First-principles data

PET-OMAD-S (machine-learned potential) predicts that LiIn₃As₂Se₂ [#115] has an average volume per atom of 27.0 Å³/atom.
PBE gives MnCo [R-3m] (-2% uniaxial strain along [11-20]) an average volume per atom of 10.4 Å³/atom.
r2SCAN gives Hf2TiIrSi4 [Pm] an average volume per atom of 15.6 Å³/atom.
PBEsol gives KBiF₄ [#166] an average volume per atom of 17.0 Å³/atom.
PBEsol gives NbV₄C₃ [#194] (at 5 gigapascals) an average volume per atom of 10.5 Å³/atom.
PBE predicts that ZrTaC₂ [#47] has an average volume per atom of 12.8 Å³/atom.
PBEsol gives Pb₂TiSnO₆ [#123] (at 5 gigapascals) an average volume per atom of 12.5 Å³/atom.
SevenNet-0+D3(BJ) (machine-learned potential) predicts that Ru4Ge3Si [R3] (-1.5% biaxial strain in the (0001) plane) has an average volume per atom of 13.5 Å³/atom.
r2SCAN gives Ir₃Co₇ [#156] (at 5 gigapascals) an average volume per atom of 11.9 Å³/atom.
PET-OMat-S (machine-learned potential) predicts that HfV₂H₄ [#88] has an average volume per atom of 8.2 Å³/atom.
PET-OMat-S (machine-learned potential) gives Sr₂GaAl₂Ge [#25] an average volume per atom of 26.5 Å³/atom.
PBEsol predicts that LiNbO3-type ZnGeO₃ [#161] has an average volume per atom of 9.6 Å³/atom.
PBE gives NbWMoSi₆ [#44] an average volume per atom of 14.0 Å³/atom.
PBE+D3 gives HgZnSeTe [#160] an average volume per atom of 23.3 Å³/atom.
PBE+D3 gives InGaAl₂P₄ [#160] an average volume per atom of 22.1 Å³/atom.
PBEsol gives BaCaHfZrO₆ [#82] an average volume per atom of 13.7 Å³/atom.
CHGNet 0.3.0 (machine-learned potential) gives B2 RuSi an average volume per atom of 12.7 Å³/atom.
SevenNet-0+D3(BJ) (machine-learned potential) gives GeSi₅N₈ [#166] ((0001)-plane biaxial strain: +0.8%) an average volume per atom of 8.7 Å³/atom.
vdW-DF2 gives Ru₂B₃ [#194] ((10-10)-plane biaxial strain: +2%) an average volume per atom of 10.4 Å³/atom. When unstrained Ru2B3 (P63/mmc) is measured, the volume is 9.36 Å³/atom (diffraction).
LDA gives GaAl2As3 [P3m1] (-1.6% uniaxial strain along [1-100]) an average volume per atom of 22.2 Å³/atom.
CHGNet 0.3.0 (machine-learned potential) gives α-Fe (-2.4% uniaxial strain parallel to [001]) an average volume per atom of 11.5 Å³/atom. Experimentally, unstrained Fe (Im-3m) has a volume of 11.84 Å³/atom (diffraction).
LDA predicts that ScSbSe₃ [#160] has an average volume per atom of 24.0 Å³/atom.
PET-OMat-S (machine-learned potential) predicts that RbAgCuBr4 [P42/mmc] (+1% biaxial strain in the (100) plane) has an average volume per atom of 37.5 Å³/atom.
PBEsol gives PtPdAuCd [P2/m] an average volume per atom of 16.2 Å³/atom.